Calculations on Ga<sub>5</sub>AlP<sub>6</sub> (Pm) with HSE06@PBE yield a calculated E<sub>g</sub> (direct) of 2.279 eV.
In the lab, NaI (Fm-3m) shows a band gap of 5.9 eV (at an uncertain temperature). With GW (G0W0@PBE), we obtain for NaI (Fm-3m) a calculated E<sub>g</sub> (direct) of 5.688 eV.
Calculations on BAl<sub>3</sub>N<sub>4</sub> (Cm) with GGA-PBEsol yield a calculated E<sub>g</sub> (direct) of 3.354 eV.
With GGA-PBE, we obtain for MgZn<sub>4</sub>SeTe<sub>4</sub> (Imm2) a calculated E<sub>g</sub> (direct) of 1.164 eV.
With PBE+U, we obtain for NaLaTi<sub>2</sub>O<sub>6</sub> (P4/mmm) a calculated E<sub>g</sub> (direct) of 2.622 eV.
With GW (G0W0@LDA), we obtain for KMgAs (P4/nmm) a calculated E<sub>g</sub> (direct) of 1.861 eV.
With GW (G0W0@PBE), we obtain for InAlPAs (R3m) a calculated E<sub>g</sub> (direct) of 1.300 eV.
Calculations on Ti<sub>4</sub>PdPt<sub>3</sub>Sn<sub>4</sub> (P-43m) (+6.75% shear strain between [110] and [001]) with r²SCAN yield a calculated E<sub>g</sub> (direct) of 0.619 eV.